{"formula": "Zn2Pd5Si(100) slab", "sg": "Pbam", "case": "d_slab = 8.1 Å", "xc": "PBEsol", "WF [eV]": 4.54}
{"formula": "Y2Fe2CSi2", "sg": "C2/m", "xc": "LDA", "electronic DOS in a window of about ±0.4 eV centered on the Fermi energy [states/eV per atom]": 0.492}
{"formula": "antiferrodistortive SrTiO₃", "case": "K atom occupying a Ti lattice site, substituted fraction x = 1/8", "xc": "r2SCANh", "calculated largest eigenvalue gap in the neighborhood of the Fermi level [eV]": 1.822, "calculated energy gap between occupied and unoccupied states [eV]": 0.329, "net μ_spin per cell [Bohr magnetons]": 3, "maximum local spin moment [Bohr magnetons]": 0.426, "lab value": "undoped SrTiO3 (perovskite, I4/mcm): band gap = 3.26 eV (single crystal, 3 K, optical absorption)"}
{"formula": "scheelite-type MoCaO4", "case": "Ru dopant on a Mo site (RuMo), 1 out of 4", "xc": "r2SCAN", "net μ_spin per cell [Bohr magnetons]": 2, "maximum local spin moment [Bohr magnetons]": 1.116}
{"formula": "TiAg3Zn12", "sg": "P4/mmm", "case": "Al substituting for Zn (site 2 of 5), 4.17% Al", "xc": "LDA", "electronic DOS in a window of about ±0.4 eV centered on the Fermi energy [states/eV per atom]": 0.320}
{"formula": "ZrIrCuAl", "sg": "F-43m", "xc": "PBEsol", "electronic DOS in a window of about ±0.4 eV centered on the Fermi energy [states/eV per atom]": 0.612}
{"formula": "Al3Co2(10-11) slab", "sg": "R-3m", "case": "d_slab = 7.1 Å", "xc": "r2SCAN+rVV10", "WF [eV]": 4.30}
{"formula": "Ti2VGe2", "sg": "P4/mbm", "case": "(100) surface, 6.5 Å film", "xc": "r2SCAN", "net spin moment [μ_B/atom]": 0.58}